Calculated properties

Hf5SnN6 (C2/m) was studied in PET-OMat-S (machine-learned potential), where its atomic volume equals 12.4 Å³/atom.

Within PBEsol, SnSiO4 (Cmmm) ((001)-plane biaxial strain: +0.5%) is found to have a maximum distance from Si to its first-shell neighbors of 1.865 Å and a (001) out-of-plane strain of -0.330 %.

FeCoPdNi (Pmmm) was studied in PBEsol, where its density equals 9.867 g cm⁻³, its average nearest-neighbor distance equals 2.525 Å, its a equals 3.561 Å, its b equals 3.582 Å, its c-axis lattice parameter equals 3.693 Å and its average distance from the Pd site to its 12 nearest neighbors equals 2.554 Å.

InGa2PSb2 (Imm2) ([100] axis strained uniaxially by +0.8%) was studied in SevenNet-0 (machine-learned potential), where its atomic volume equals 28.7 Å³/atom.

Within PBE, Cs2PbZnBr6 (P4/mmm) (at 1.5 GPa) is found to have an a of 5.706 Å, a c-axis lattice parameter of 10.84 Å, a density of 4.790 g cm⁻³ and an average nearest-neighbor distance of 2.915 Å.

Within PBEsol, TlReS4 (I41/amd) is found to have a conduction-band effective mass of 0.71 m_0.

YAlO3 (Imma) ([001] axis strained uniaxially by +0.75%) was studied in AM05, where its hole effective mass (harmonic mean over directions) equals 0.976 m_0.

Within PBE+D3(BJ), NbS2 (P-3m1) is found to have a formation enthalpy of -1.15 eV atom⁻¹. In experiments on NbS2 (phase not stated), the formation enthalpy is -356 kJ/mol (298.15 K).

Within PBEsol, cubic perovskite BaMoO3 (Pm-3m) is found to have a Poisson's ratio from the Hill-averaged bulk and shear moduli of 0.292, a polycrystalline longitudinal sound velocity of 6.711 km/s, a speed of sound (shear waves, polycrystal) of 3.640 km/s and a Debye temperature from elastic wave velocities of 515.5 K.

Within r2SCAN, HgPbSSe (Pmm2) is found to have a lowest zone-center optical phonon frequency (negative if imaginary) of 11.07 1/cm.

Within PBE, GeSiN2O (Cm) ((001)-plane biaxial strain: -1.5%) is found to have an a of 10.12 Å, a b of 2.961 Å, a c-axis lattice parameter of 4.846 Å, a density of 3.717 g cm⁻³, an average nearest-neighbor distance of 1.708 Å and a shortest N nearest-neighbour distance of 1.745 Å.

Hf3Si3N8 (C2) (pressure: 5 GPa) was studied in PBEsol, where its calculated smallest direct gap equals 1.697 eV.

Hf3TiSe8 (P-4m2) was studied in MACE-MPA-0+D3(BJ) (machine-learned potential), where its atomic volume equals 22.3 Å³/atom.

Ba3SnS5 (I4/mcm) (+3% biaxial strain in the (001) plane, other dimensions held) was studied in HSE06@PBE, where its calculated E_gap equals 2.72 eV.

Al4PBi2Sb (Pmm2) was studied in HSE06, where its calculated E_gap equals 0.90 eV.

ScInGa2O6 (R3) (+3% [1-100]/[11-20] shear strain) was studied in PBEsol, where its strain energy equals 2.433 meV/atom and its τ equals 2.392 GPa.

Within GW (G0W0@PBE), Y2HfTiO7 (Cm) ((010)-plane biaxial strain: -3%) is found to have a calculated E_gap of 5.97 eV.

HfSiC2 (P63mc) was studied in GLLB-SC, where its conduction-band effective mass equals 0.44 m_0.

Co2SbAsS2 (P21) (-1.6% biaxial strain in the (001) plane) was studied in PBE, where its a equals 5.624 Å, its b equals 5.629 Å, its c-axis lattice parameter equals 5.761 Å, its density equals 6.896 g cm⁻³, its average nearest-neighbor distance equals 2.309 Å and its shortest As nearest-neighbour distance equals 2.371 Å.

Within r2SCAN, Ru2PtAg (P3m1) (at 8 GPa) is found to have a calculated E_gap of 0.00 eV.

CdHg2Te3 (Imm2) ((001)-plane biaxial strain: -2.4%) was studied in PBEsol, where its atomic volume equals 33.9 Å³/atom.

Fe11Ni (P-6m2) was studied in PET-OMat-S (machine-learned potential), where its bulk modulus K equals 163 GPa.

GeSc2Se2Te2 (C2) was studied in MS2 (remark: doubtful: it includes the strain energy of another functional's geometry), where its configurational energy (Imm2 ordering taken as zero) equals 2.497 meV/atom.

BN (P-6m2) was studied in rev-vdW-DF2, where its atomic volume equals 8.8 Å³/atom. Experimentally, BN (F-43m) has a volume of 5.91 Å³/atom (diffraction).

Within revPBE+D3(BJ), Na3K2F5 (R-3m) is found to have a calculated smallest direct gap of 6.280 eV.

L10 FePt (P4/mmm) was studied in MS2, where its net spin moment equals 1.70 μ_B/atom. As measured, it has a net moment of 1.7 μB/atom.

W3Mo2 (Fmmm) (-3.6% biaxial strain in the (100) plane) was studied in revPBE, where its DOS near E_F (about ±0.2 eV) equals 0.527 states/eV per atom.

LiCuCl2 (P4/mmm) was studied in optB88-vdW, where its hole effective mass (harmonic mean over directions) equals 1.803 m_0.

WTaP2I2 (P-6m2) was studied in rev-vdW-DF2, where its DOS near E_F (about ±0.2 eV) equals 0.827 states/eV per atom.

PtNi7Ge7Si (Cm) ((001)-plane biaxial strain: +1.6%) was studied in SevenNet-0 (machine-learned potential), where its strain energy equals 1.931 meV/atom and its average in-plane stress (σ_xx + σ_yy)/2 (tensile > 0) equals 1.432 GPa.

zinc-blende CdTe (F-43m) was studied in PBE, where its calculated E_gap equals 0.66 eV. In experiments on it, the band gap is 1.5 eV (bulk).

Within PBE, CoCu (P-6m2) ((10-10)-plane biaxial strain: -0.8%) is found to have a net spin moment of 0.78 μ_B/atom.